Calculated properties

Task: estimate the PBE+D3(BJ) result for alpha-SnO in P4/nmm (-2.25% (001) biaxial strain).
Answer: out-of-plane strain normal to (001) 1.410 %

Task: estimate the GLLB-SC result for K2ZrO3 in Pnma.
Answer: calculated electronic band gap 7.58 eV

Q: What does DFT-PBE give for Nd2Ir2O7 in Fd-3m?
A: The calculated electronic band gap is 0.00 eV.
Experiment gives Nd2Ir2O7 (Fd-3m) a band gap of 0.04 eV (pyrochlore, 5 K, optical conductivity).

Q: What does HSEsol give for Cs2ScAgCl6 in P4/mmm?
A: The calculated electronic band gap is 3.29 eV.

Q: What does SCAN give for KH2PO3Te in Cm (ε_[010] = +1.2%, uniaxial)?
A: The average volume per atom is 16.4 Å^3/atom.

Task: estimate the PET-OMat-S (machine-learned potential) result for MgAl2CGe in P3m1 (under 4.5 GPa pressure).
Answer: average volume per atom 14.9 Å^3/atom

Task: estimate the DFT-PBEsol result for rock-salt SnTe (-1.5% (001) biaxial strain) (remark: without LO-TO splitting).
Answer: highest phonon wavenumber at q = 0 (without LO–TO splitting) 53 cm^-1
Measurements on unstrained SnTe (rock salt, Fm-3m) find a zone-centre TO phonon of 3.2 meV (4 K).

Q: What does SevenNet-l3i5 (machine-learned potential) give for ordered Li0.5Na1.5O in R-3m?
A: The heat of formation is -1.11 eV/atom.